SnGeO4 (#65), +3% uniaxial strain along [001], other dimensions held
functional: PET-MAD-S 1.6 (machine-learned potential)
remark: without LO-TO splitting
highest Γ-point phonon frequency: 770 cm^-1

CaCdBr4 (#10), +3% uniaxial strain along [001]
functional: PET-OMAD-S+D3(BJ) (machine-learned potential)
cell volume per atom: 28 Å³/atom

SnPbSSe (#160)
functional: SCAN
formation enthalpy: -0.5 eV atom⁻¹

Ga2SeS, free-standing 2D crystal
functional: DFT-PBE
remark: doubtful
conduction band minimum below the vacuum level: 4.1 eV

LaBiAl2O6 (P4/mmm)
functional: DFT-PBE
elastic stiffness c33: 320.1 GPa
elastic stiffness c44: 141.6 GPa

HfSSe (#156), +4.5% shear strain between [1-100] and [11-20]
functional: DFT-HSE06
computed energy gap: 1.1 eV

SrCaVO4 (#107)
functional: CHGNet 0.3.0 (machine-learned potential)
bulk modulus B: 107 GPa

ZrTiV4Si12 (#3)
functional: vdW-DF-cx
D(E) averaged from about 0.4 eV below to about 0.4 eV above E_F: 0.368 states/eV per atom

6H-silicon carbide (#186)
functional: r2SCAN+D3(BJ)
computed minimum direct band gap: 3.554 eV
expt.: SiC (cubic, F-43m): smallest direct gap 6.0 eV (300 K)

CdHgZnS3 (#156), +2% biaxial strain in the (0001) plane, other dimensions held
functional: PBE+D3(BJ)
computed minimum direct band gap: 0.523 eV

LiV6O15F (#38)
functional: PBE+U
net magnetic moment μ: 0.0 μ_B/atom

Ca2NiReO6 (I4/m)
functional: PBE+U
largest on-site spin moment: 1.800 μB

wurtzite CdSe (P63mc)
functional: revPBE
isotropic shear modulus μ (Hill approximation): 14.88 GPa
VRH-averaged elastic modulus E: 39.81 GPa
elastic stiffness c11: 62.13 GPa
elastic stiffness c12: 33.44 GPa
elastic stiffness c13: 26.98 GPa
expt.: shear modulus 15.29 GPa (polycrystal, 295 K, from pulse-echo speeds of sound), Young's modulus 42 GPa, C11 74.9 GPa (wurtzite, single crystal, 298 K, adiabatic), C12 46.1 GPa, C13 39.3 GPa (at room temperature, on a single crystal)

Ge4Sn (#119)
functional: PET-OMat-S (machine-learned potential)
isotropic shear modulus μ (Hill approximation): 33.58 GPa
VRH-averaged elastic modulus E: 82.48 GPa
elastic stiffness c11: 99.45 GPa
elastic stiffness c12: 16.68 GPa
elastic stiffness c13: 35.32 GPa
elastic stiffness c33: 81.19 GPa

Ta2RuNiSi2 (#166)
functional: PET-OMat-S (machine-learned potential)
isotropic shear modulus μ (Hill approximation): 50.47 GPa
VRH-averaged elastic modulus E: 137.0 GPa
elastic stiffness c11: 202.4 GPa
elastic stiffness c12: 125.5 GPa
elastic stiffness c13: 129.2 GPa
elastic stiffness c33: 284.8 GPa

CaGaScN2 (#160)
functional: PET-MAD-S 1.6 (machine-learned potential)
elastic stiffness c44: 66.37 GPa
Hill-averaged Poisson ratio: 0.206
polycrystalline longitudinal sound velocity: 7.089 km/s
transverse wave speed c_T in a polycrystalline solid: 4.315 km/s
Debye temperature from elastic constants: 588.0 K

BaMn2F7 (#15)
functional: DFT-r2SCAN
largest on-site spin moment: 4.210 μB

Cd2SSe (#123)
functional: DFT-PBE
lattice parameter along the a axis: 3.982 angstrom
unit cell dimension c: 5.629 angstrom
theoretical density: 6.247 g/cc
average nearest-neighbor distance ⟨d_NN⟩: 2.814 angstrom

TaWMoN3 (#146), +4.5% biaxial strain in the (0001) plane
functional: DFT-PBEsol
cell volume per atom: 11 Å³/atom

Cu3In2AlO6 (C2/m), -1% uniaxial strain along [100]
functional: DFT-PBEsol
lattice parameter along the a axis: 11.46 angstrom
unit-cell parameter b: 3.147 angstrom
unit cell dimension c: 9.465 angstrom
theoretical density: 6.061 g/cc
average nearest-neighbor distance ⟨d_NN⟩: 1.886 angstrom
shortest O–neighbor distance in the first coordination shell: 1.799 angstrom

Pt3Ge2 (#63), +2.4% uniaxial strain along [010], other dimensions held
functional: DFT-PBEsol
D(E) averaged from about 0.2 eV below to about 0.2 eV above E_F: 0.404 states/eV per atom
E_strain: 6.988 meV atom⁻¹
axial stress under uniaxial loading (tensile positive): 5.956 GPa

Hf3WO8 (#115)
functional: PET-OMat-S (machine-learned potential)
cell volume per atom: 11 Å³/atom

In8P5Sb3 (#6)
functional: PET-MAD-S 1.6 (machine-learned potential)
isotropic shear modulus μ (Hill approximation): 25.33 GPa
VRH-averaged elastic modulus E: 65.81 GPa
Hill-averaged Poisson ratio: 0.299
theoretical Vickers hardness (H_v, empirical model): 3.824 GPa
polycrystalline longitudinal sound velocity: 4.140 km/s
transverse wave speed c_T in a polycrystalline solid: 2.216 km/s

FeAuNi2 (#51)
functional: AM05
remark: doubtful: it includes the strain energy of another functional's geometry
formation enthalpy: 0.1 eV atom⁻¹